| Compound | Space group | Case | lab value | Theory | Volume per atom [Å³/atom] |
|---|---|---|---|---|---|
| LaRuC2 | Amm2 | - | - | PET-OMat-S (machine-learned potential) | 15.3 |
| KTlO2 | P-3m1 | - | - | PET-MAD-S 1.6 (machine-learned potential) | 16.0 |
| PtCuNi2 | P4/mmm | - | - | MACE-MPA-0 (machine-learned potential) | 12.4 |
| SrGe2Br6 | C2/m | - | - | vdW-DF-C09 | 30.1 |
| MoP | P-6m2 | - | volume = 14.35 Å³/atom (diffraction) | vdW-DF-cx | 14.4 |
| Sn3Ge3Se2Te4 | Cm | at 1.5 GPa | - | r²SCAN+rVV10 | 27.1 |
| SnSi2 | Imma | - | - | DFT (PBEsol) | 24.0 |
| YNi4Sn | Cmmm | - | - | SCAN+rVV10 | 14.7 |